## RhPt5Ru4 intermetallic (P4/mmm)
HSE06 results
formation energy per atom: 0.08 eV atom⁻¹

## SrMoPO2 (P4/mmm), at 16 GPa
r2SCAN results
mean density of states in a window of roughly ±0.2 eV centred on EF: 0.277 states/eV per atom

## B2Al5As4Sb3 (R3m)
PBEsol results
V/N: 22.6 Å³ per atom

## rutile molybdenum(IV) oxide
r2SCAN results
V/N: 11.4 Å³ per atom
measured: volume = 11.02 Å³/atom (diffraction)